[DFT-r2SCAN] triclinic HfGe₁₅Te₈Se₈ (011̄) in P1, triclinic: E_surf = 0.14 J/m²
[r2SCAN+rVV10] tetragonal Ca₂MgCu₂ in P4/mbm, tetragonal: volume = 22.8 Å^3/atom
[DFT-r2SCAN] cubic Cs₂CdFe(CN)₆ in Fm3̄m, cubic: shear modulus of elasticity = 11 GPa, Young modulus = 32 GPa
[r2SCAN+rVV10] rhombohedral Ag₆Au₇ in R3̄m, rhombohedral: net magnetic moment μ = 0.00 μB/atom
[r2SCAN+rVV10] tetragonal ZnAl₂S₄ (zinc aluminum sulfide) in I4̄, tetragonal: bulk elastic modulus = 54 GPa
[DFT-r2SCAN] cubic La₂Sn₂O₇ (lanthanum stannate) in Fd3̄m, cubic: net magnetic moment μ = 0.00 μB/atom
[r2SCAN+U] Li2MnSiO4 in Pmn21: volume = 10.5 Å^3/atom [experimental value: volume = 10.52 Å³/atom (295 K, diffraction)]
[the filling of voids (r2SCAN)] orthorhombic TiGeO₄ in Cmmm, orthorhombic, element: Li: incorporated Li content x (atoms/f.u.) = 2
[r2SCAN+rVV10] CsSc3Te4 in P63/mmc: volume = 29.9 Å^3/atom
[r2SCAN+U] trigonal YCrTeO₆ in P3̄1c, trigonal: shear modulus of elasticity = 80 GPa, Young modulus = 205 GPa
[DFT-r2SCAN] trigonal Ir₃Si₂ (0001) in P3̄m1, trigonal: vacuum work function = 5.23 eV
[r2SCAN, against HSE06's band edges] orthorhombic MgB₇ (magnesium heptaboride) in Imma, orthorhombic, Cu_Mg center: donor ionisation energy (EC − ED) = 1.56 eV, acceptor ionization energy = 0.98 eV, ionization energy of the deepest defect level, measured from the nearer band edge = 0.98 eV, defect PL peak position = 0.89 eV, classical capture barrier = 0.67 eV
[r2SCAN0] orthorhombic Ca₂₃PdZr₄O₃₂ in Cmmm, orthorhombic: E_f = -3.24 eV per atom
[DFT-r2SCAN] monoclinic Ti₁₈Pt₄₂O in C2/m, monoclinic, spin-restricted: volume = 15.2 Å^3/atom
[DFT-r2SCAN] orthorhombic Sc₃Mn₄Al₄ in Immm, orthorhombic: E_f = -0.23 eV per atom
[r2SCAN+rVV10] RuSb in Pnma: shear modulus of elasticity = 61 GPa, Young modulus = 162 GPa
[DFT-r2SCAN] monoclinic CsK(ClO₄)₂ in P2₁/m, monoclinic: stabilisation energy of the self-trapped hole relative to the delocalised hole = 1.252 eV, STH level depth = 2.91 eV
[DFT-r2SCAN] orthorhombic La₂AlGe₃ in Imm2, orthorhombic: net magnetic moment μ = 0.00 μB/atom
[DFT-HSE06] monoclinic LaGeSe₃ in P2₁/c, monoclinic: theoretical bandgap energy = 2.31 eV
[RPBE] BaRu3O12 in R3c, (01-12) surface (remark: relaxed again to an a axis 11% longer than its try's): H adsorption energy (RPBE) = -0.56 eV
[DFT-r2SCAN] rhombohedral HgInAsSe (112̄0) in R3m, rhombohedral: E_surf = 0.36 J/m²
[DFT-HSE06] rock-salt cadmium monosulfide: net magnetic moment μ = 0.00 μB/atom
[DD-RSH-CAM with spin-orbit coupling] orthorhombic Rb₂SiAs₂ in Ibam, orthorhombic: theoretical Eg^dir − Eg (DD-RSH-CAM) = 0.51 eV
[DFT-r2SCAN] cubic MgCd₃S₄ in P4̄3m, cubic: m*_DOS,e = 0.20 m₀, hole DOS mass = 3.19 m₀, minimum CB to CB+1 separation ΔE_min around the CBM = 1.86 eV, electron effective mass in the lightest direction = 0.21 m₀, maximum directional electron effective mass = 0.21 m₀, energy of the lowest opposite-spin conduction state above the conduction band minimum = 0.00 eV